First-principles data

Task: estimate the r2SCAN+rVV10 result for TlIr<sub>3</sub>S<sub>5</sub> in No. 12.
Answer: magnetic moment per atom 0.00 μ_B/atom

Q: What does r²SCAN give for RbLiCu<sub>2</sub>S<sub>3</sub> in No. 40?
A: The mean atomic volume is 20.0 Å³ per atom.

Q: What does r2SCAN+rVV10 give for Ba(OH)2·H2O in Pm?
A: The ΔH<sub>f</sub> is -1.60 eV per atom.
In the lab, Ba(OH)2(H2O) (phase not stated) shows a formation enthalpy of -299 kcal/mol, or -1.621 eV/atom (298 K).

Task: estimate the r²SCAN result for CdClF in No. 74.
Answer: mass per unit volume 4.33 g/cc

Q: What does HSE give for Na2BeSnS4 in I-4?
A: The calculated min. direct gap is 3.43 eV.

Task: estimate the r2SCAN+rVV10 result for Ag2LaAlS4 in I-42m.
Answer: ΔH<sub>f</sub> -1.22 eV per atom

Q: What does r2SCAN+U give for MnSnO<sub>4</sub> in No. 113?
A: The mass per unit volume is 6.17 g/cc and the energy above the convex hull of competing phases is 50 meV per atom.

Task: estimate the r²SCAN result for ordered SnSb<sub>0.5</sub>P<sub>0.5</sub> in No. 129 (NSP calculation).
Answer: ΔH<sub>f</sub> 0.07 eV per atom

Q: What does r2SCAN+rVV10 give for α-beryllium chloride in No. 72?
A: The mean atomic volume is 21.7 Å³ per atom.
When it is measured, the volume is 22.58 Å³/atom (diffraction).

Q: What does r²SCAN give for Ba2BeAs2 in Cmce?
A: The mean atomic volume is 32.8 Å³ per atom.

Q: What does r2SCAN linear response give for terbium orthoferrite in No. 62?
A: The linear-response magnon bandwidth W is 96 meV, the linear-response Curie–Weiss temperature Θ<sub>CW</sub> is -780 K and the spin-wave velocity (linear response) is 33.4 km/s.
As measured, TbFeO3 (Pnma) has a Curie-Weiss temperature of -138.6 K (Curie-Weiss fit, magnetic susceptibility).

Q: What does r²SCAN give for GdAl<sub>2</sub> in No. 194?
A: The B<sub>0</sub> is 81 GPa.
Experimentally, GdAl2 (Fd-3m) has a bulk modulus of 75.3 GPa.

Task: estimate the the RPA on formation and cohesion (on PBEsol's orbitals) result for LiCa<sub>2</sub>In in No. 225 (remark: from fcc In).
Answer: RPA formation energy -0.31 eV per atom

Task: estimate the r2SCAN+U result for FeScF<sub>6</sub> in No. 148.
Answer: mass per unit volume 3.19 g/cc

Task: estimate the GGA-PBE result for cubic dizirconium carbide.
Answer: magnetic moment per atom 0.00 μ_B/atom

Q: What does HSE give for tantalum oxide dichloride in No. 191?
A: The calculated min. direct gap is 1.53 eV.

Q: What does r²SCAN give for tricalcium uranate in No. 14?
A: The calculated min. direct gap is 2.43 eV.

Q: What does r2SCAN+U give for Li4CoO3(O2) in C2/m?
A: The mean atomic volume is 7.9 Å³ per atom.

Task: estimate the r2SCAN+U result for RbBiFe<sub>2</sub>O<sub>5</sub> in No. 13.
Answer: largest atomic magnetic moment 3.68 Bohr magnetons, magnetisation μ<sub>0M</sub> 0.00 T and E(lowest non-FM order) − E(FM) -269.9 meV per magnetic atom

Q: What does HSE give for Li2ZnTiO4 in P2/m?
A: The mean atomic volume is 9.2 Å³ per atom.

Task: estimate the HSE result for LaCrOS in P4/nmm.
Answer: calculated min. direct gap 1.78 eV

Q: What does r²SCAN give for Cs2KMoF6 in Fm-3m?
A: The mass per unit volume is 4.39 g/cc, the energy above the convex hull of competing phases is -61 meV per atom and the cohesion energy is 4.26 eV per atom.
Experiment gives it a density of 4.32 g/cm³ (elpasolite, powder).

Task: estimate the r2SCAN+rVV10 result for PbCdI2Br2 in C2/m.
Answer: magnetic moment per atom 0.00 μ_B/atom

Task: estimate the r2SCAN+U+rVV10 result for Mn<sub>4</sub>AsCl<sub>5</sub> in No. 10.
Answer: mass per unit volume 2.77 g/cc